{"compound": "Sc3YO6", "space_group": "No. 11", "method": "DFT-HSE06", "lattice thermal conductivity in its best direction at 300 K by the Boltzmann equation in HSE06 [W/(m K)]": 8.74}
{"compound": "GaNd3O6", "space_group": "No. 36", "method": "DFT-HSE06", "lattice thermal conductivity in its best direction at 300 K by the Boltzmann equation in HSE06 [W/(m K)]": 5.04}
{"compound": "ordered Cd0.75Zn0.25Te", "space_group": "No. 121", "system": "temperature: 300", "method": "DFT-HSE06", "lattice thermal conductivity in its best direction at 300 K by the Boltzmann equation in HSE06 [W/(m K)]": 5.41, "mean lattice thermal conductivity with one isotope of each element at 300 K by the Boltzmann equation in HSE06 [W/(m K)]": 5.34, "share of the heat-carrying phonons' scattering that is by four-phonon collisions at 300 K by the Boltzmann equation in HSE06 [%]": 19.9, "free path beyond which half of the heat is carried at 300 K by the Boltzmann equation in HSE06 [nm]": 167.1, "lattice thermal conductivity along a at 300 K by the Boltzmann equation in HSE06 [W/(m K)]": 5.41, "lattice thermal conductivity along b at 300 K by the Boltzmann equation in HSE06 [W/(m K)]": 5.41}
{"compound": "CaCu3O4", "space_group": "Pm-3n", "system": "temperature: 300", "method": "DFT-HSE06", "remark": "without scattering by spins", "lattice thermal conductivity in its best direction at 300 K by the Boltzmann equation in HSE06 [W/(m K)]": 17.52, "mean lattice thermal conductivity with one isotope of each element at 300 K by the Boltzmann equation in HSE06 [W/(m K)]": 17.92, "lattice thermal conductivity along a at 300 K by the Boltzmann equation in HSE06 [W/(m K)]": 17.52, "lattice thermal conductivity along b at 300 K by the Boltzmann equation in HSE06 [W/(m K)]": 17.52, "lattice thermal conductivity along c at 300 K by the Boltzmann equation in HSE06 [W/(m K)]": 17.52}
{"compound": "Ta3NaO8", "space_group": "No. 72", "system": "temperature: 300", "method": "DFT-HSE06", "lattice thermal conductivity in its best direction at 300 K by the Boltzmann equation in HSE06 [W/(m K)]": 3.99, "mean lattice thermal conductivity with one isotope of each element at 300 K by the Boltzmann equation in HSE06 [W/(m K)]": 3.21, "share of the heat-carrying phonons' scattering that is by four-phonon collisions at 300 K by the Boltzmann equation in HSE06 [%]": 12.1, "free path beyond which half of the heat is carried at 300 K by the Boltzmann equation in HSE06 [nm]": 7.5, "lattice thermal conductivity along a at 300 K by the Boltzmann equation in HSE06 [W/(m K)]": 3.99, "lattice thermal conductivity along b at 300 K by the Boltzmann equation in HSE06 [W/(m K)]": 2.95}
{"compound": "Sr3Ga3Ge2TaO14", "space_group": "No. 150", "method": "DFT-HSE06", "lattice thermal conductivity in its best direction at 300 K by the Boltzmann equation in HSE06 [W/(m K)]": 1.93}
{"compound": "ordered MgSn0.5Ge0.5N2", "space_group": "No. 31", "method": "DFT-HSE06", "lattice thermal conductivity in its best direction at 300 K by the Boltzmann equation in HSE06 [W/(m K)]": 61.08}
{"compound": "InMgCuTe3", "space_group": "No. 20", "system": "temperature: 300", "method": "DFT-HSE06", "lattice thermal conductivity in its best direction at 300 K by the Boltzmann equation in HSE06 [W/(m K)]": 6.79, "mean lattice thermal conductivity with one isotope of each element at 300 K by the Boltzmann equation in HSE06 [W/(m K)]": 6.13, "share of the heat-carrying phonons' scattering that is by four-phonon collisions at 300 K by the Boltzmann equation in HSE06 [%]": 17.0, "free path beyond which half of the heat is carried at 300 K by the Boltzmann equation in HSE06 [nm]": 157.3, "lattice thermal conductivity along a at 300 K by the Boltzmann equation in HSE06 [W/(m K)]": 4.98, "lattice thermal conductivity along b at 300 K by the Boltzmann equation in HSE06 [W/(m K)]": 6.33}
{"compound": "BiCa4I5", "space_group": "No. 12", "system": "temperature: 300", "method": "DFT-HSE06", "lattice thermal conductivity in its best direction at 300 K by the Boltzmann equation in HSE06 [W/(m K)]": 1.29, "mean lattice thermal conductivity with one isotope of each element at 300 K by the Boltzmann equation in HSE06 [W/(m K)]": 0.80, "share of the heat-carrying phonons' scattering that is by four-phonon collisions at 300 K by the Boltzmann equation in HSE06 [%]": 17.5, "free path beyond which half of the heat is carried at 300 K by the Boltzmann equation in HSE06 [nm]": 11.9, "lattice thermal conductivity along a at 300 K by the Boltzmann equation in HSE06 [W/(m K)]": 0.68, "lattice thermal conductivity along b at 300 K by the Boltzmann equation in HSE06 [W/(m K)]": 1.29}
{"compound": "trisodium niobate", "space_group": "No. 12", "method": "DFT-HSE06", "lattice thermal conductivity in its best direction at 300 K by the Boltzmann equation in HSE06 [W/(m K)]": 1.85, "rise in the lattice thermal conductivity in HSE06 at 300 K with one isotope of each element [%]": 0.03}
{"compound": "Ti2PbO6", "space_group": "No. 12", "method": "DFT-HSE06", "lattice thermal conductivity in its best direction at 300 K by the Boltzmann equation in HSE06 [W/(m K)]": 6.79}
{"compound": "Cd2MgSe2S", "space_group": "No. 36", "system": "temperature: 300", "method": "DFT-HSE06", "lattice thermal conductivity in its best direction at 300 K by the Boltzmann equation in HSE06 [W/(m K)]": 5.47, "mean lattice thermal conductivity with one isotope of each element at 300 K by the Boltzmann equation in HSE06 [W/(m K)]": 5.17, "share of the heat-carrying phonons' scattering that is by four-phonon collisions at 300 K by the Boltzmann equation in HSE06 [%]": 16.0, "free path beyond which half of the heat is carried at 300 K by the Boltzmann equation in HSE06 [nm]": 200.5, "lattice thermal conductivity along a at 300 K by the Boltzmann equation in HSE06 [W/(m K)]": 4.64, "lattice thermal conductivity along b at 300 K by the Boltzmann equation in HSE06 [W/(m K)]": 5.09}
{"compound": "hexagonal perovskite Ta4Ba5O15", "method": "DFT-HSE06", "lattice thermal conductivity in its best direction at 300 K by the Boltzmann equation in HSE06 [W/(m K)]": 3.01}
{"compound": "Bi2LaO4I", "space_group": "No. 123", "system": "temperature: 300", "method": "DFT-HSE06", "lattice thermal conductivity in its best direction at 300 K by the Boltzmann equation in HSE06 [W/(m K)]": 5.69, "mean lattice thermal conductivity with one isotope of each element at 300 K by the Boltzmann equation in HSE06 [W/(m K)]": 4.14, "share of the heat-carrying phonons' scattering that is by four-phonon collisions at 300 K by the Boltzmann equation in HSE06 [%]": 18.3, "free path beyond which half of the heat is carried at 300 K by the Boltzmann equation in HSE06 [nm]": 11.5, "lattice thermal conductivity along a at 300 K by the Boltzmann equation in HSE06 [W/(m K)]": 5.69, "lattice thermal conductivity along b at 300 K by the Boltzmann equation in HSE06 [W/(m K)]": 5.69}
{"compound": "In2HgCu2S5", "space_group": "No. 8", "method": "DFT-HSE06", "lattice thermal conductivity in its best direction at 300 K by the Boltzmann equation in HSE06 [W/(m K)]": 2.33}
{"compound": "Al2GaN3", "space_group": "No. 8", "method": "DFT-HSE06", "lattice thermal conductivity in its best direction at 300 K by the Boltzmann equation in HSE06 [W/(m K)]": 155.17}
{"compound": "WIn6O12", "space_group": "No. 148", "system": "temperature: 300", "method": "DFT-HSE06", "lattice thermal conductivity in its best direction at 300 K by the Boltzmann equation in HSE06 [W/(m K)]": 3.46, "mean lattice thermal conductivity with one isotope of each element at 300 K by the Boltzmann equation in HSE06 [W/(m K)]": 3.07, "share of the heat-carrying phonons' scattering that is by four-phonon collisions at 300 K by the Boltzmann equation in HSE06 [%]": 6.7, "free path beyond which half of the heat is carried at 300 K by the Boltzmann equation in HSE06 [nm]": 29.5, "lattice thermal conductivity along a at 300 K by the Boltzmann equation in HSE06 [W/(m K)]": 2.88, "lattice thermal conductivity along b at 300 K by the Boltzmann equation in HSE06 [W/(m K)]": 2.88}
{"compound": "Sn3CdNa2O8", "space_group": "No. 166", "method": "DFT-HSE06", "lattice thermal conductivity in its best direction at 300 K by the Boltzmann equation in HSE06 [W/(m K)]": 12.05}
{"compound": "alpha-copper(I) gallium oxide", "method": "DFT-HSE06", "lattice thermal conductivity in its best direction at 300 K by the Boltzmann equation in HSE06 [W/(m K)]": 44.75}
{"compound": "chalcopyrite silver indium ditelluride", "system": "temperature: 300", "observed": "thermal conductivity 1.57 W/(m K) (polycrystal, 295 K, less the electrons' part, laser flash)", "method": "DFT-HSE06", "lattice thermal conductivity in its best direction at 300 K by the Boltzmann equation in HSE06 [W/(m K)]": 2.43, "mean lattice thermal conductivity with one isotope of each element at 300 K by the Boltzmann equation in HSE06 [W/(m K)]": 2.36, "share of the heat-carrying phonons' scattering that is by four-phonon collisions at 300 K by the Boltzmann equation in HSE06 [%]": 25.6, "free path beyond which half of the heat is carried at 300 K by the Boltzmann equation in HSE06 [nm]": 177.1, "lattice thermal conductivity along a at 300 K by the Boltzmann equation in HSE06 [W/(m K)]": 2.32, "lattice thermal conductivity along b at 300 K by the Boltzmann equation in HSE06 [W/(m K)]": 2.32}
{"compound": "MgHgSn2P4", "space_group": "I-4", "system": "temperature: 300", "method": "DFT-HSE06", "lattice thermal conductivity in its best direction at 300 K by the Boltzmann equation in HSE06 [W/(m K)]": 5.97, "mean lattice thermal conductivity with one isotope of each element at 300 K by the Boltzmann equation in HSE06 [W/(m K)]": 5.87, "share of the heat-carrying phonons' scattering that is by four-phonon collisions at 300 K by the Boltzmann equation in HSE06 [%]": 17.3, "free path beyond which half of the heat is carried at 300 K by the Boltzmann equation in HSE06 [nm]": 194.0, "lattice thermal conductivity along a at 300 K by the Boltzmann equation in HSE06 [W/(m K)]": 5.97, "lattice thermal conductivity along b at 300 K by the Boltzmann equation in HSE06 [W/(m K)]": 5.97}
{"compound": "VMnO4", "space_group": "No. 74", "system": "temperature: 300", "method": "DFT-HSE06", "remark": "without scattering by spins", "lattice thermal conductivity in its best direction at 300 K by the Boltzmann equation in HSE06 [W/(m K)]": 13.51, "mean lattice thermal conductivity with one isotope of each element at 300 K by the Boltzmann equation in HSE06 [W/(m K)]": 8.16, "lattice thermal conductivity along a at 300 K by the Boltzmann equation in HSE06 [W/(m K)]": 13.51, "lattice thermal conductivity along b at 300 K by the Boltzmann equation in HSE06 [W/(m K)]": 8.30, "lattice thermal conductivity along c at 300 K by the Boltzmann equation in HSE06 [W/(m K)]": 2.63}
{"compound": "BaCuScS3", "space_group": "Cmcm", "method": "DFT-HSE06", "lattice thermal conductivity in its best direction at 300 K by the Boltzmann equation in HSE06 [W/(m K)]": 4.08, "share of the lattice thermal conductivity in HSE06 at 300 K that is left in grains of 50 nm [%]": 66.7}
{"compound": "spinel zinc indate", "method": "DFT-HSE06", "lattice thermal conductivity in its best direction at 300 K by the Boltzmann equation in HSE06 [W/(m K)]": 17.09}